Computed values

With GGA-PBEsol, we obtain for HfSiO$_{4}$ (C2) a mean electron effective mass of 0.98 m_e.

Calculations on epsilon-Bi$_{2}$O$_{3}$ (Pccn) (-0.5% biaxial strain in the (100) plane) with GGA-PBEsol yield a longest distance from Bi to its first shell of neighbours of 2.509 Å and a strain normal to the (100) plane of 0.563 %.

Calculations on Mg$_{2}$Ti$_{3}$O$_{8}$ (P6$_{3}$mc) (+1.5% uniaxial strain along [0001]) with GGA-PBEsol yield a mean transverse strain of -0.268 %.

With GGA-PBE, we obtain for Ni2GeSi (P21/m) a volume of 13.0 Å³/atom.

Calculations on AgPbSi (P6$_{3}$/mmc) with r²SCAN yield a theoretical band gap of 0.00 eV.

With AM05, we obtain for ordered GaAs$_{0.25}$P$_{0.75}$ (Amm2) a theoretical smallest direct gap of 1.107 eV.

With PBE0, we obtain for rutile FeF$_{2}$ (P4$_{2}$/mnm) a theoretical band gap of 4.49 eV.

Calculations on KCrVO5 (Pmn21) with r²SCAN yield a largest spin moment on one atom of 1.900 μB.

Calculations on cubic Na3SbSe4 (I-43m) with PBE+D3(BJ) yield a volume of 24.8 Å³/atom. In experiments on Na3SbSe4 (I-43m), the volume is 26.38 Å³/atom (diffraction).

Calculations on Hf2ZrGeSi2N8 (C2) (+2% uniaxial strain along [010], other dimensions held) with GGA-PBEsol yield an energy relative to the unstrained cell of 3.902 meV/atom and a uniaxial stress, positive in tension of 5.426 GPa.

With PBE+U, we obtain for GdBi$_{3}$Fe$_{4}$O$_{12}$ (Pm) a volume of 12.2 Å³/atom.

Calculations on CuInS2 (P63/mmc) with GGA-PBE yield an elastic constant C33 of 197.0 GPa, an elastic constant C44 of 4.67 GPa and a Poisson's ratio (Hill average) of 0.384.

With optB86b-vdW, we obtain for Ta$_{5}$NbN$_{6}$ (P-62m) (remark: doubtful: it includes the strain energy of another functional's geometry) a formation energy of -1.37 eV/atom.

With r²SCAN, we obtain for ThMoB$_{4}$ (Cmmm) a lowest optical phonon at the zone centre (negative if imaginary) of 127.9 cm⁻¹.

With PW91, we obtain for BaCd$_{2}$P$_{2}$ (P-3m1) (remark: doubtful) a mean electron effective mass of 0.10 m_e.

Calculations on La3Ti2N3O4 (I-4m2) (-4.5% biaxial strain in the (001) plane) with GGA-PBE yield a mean electron effective mass of 0.50 m_e.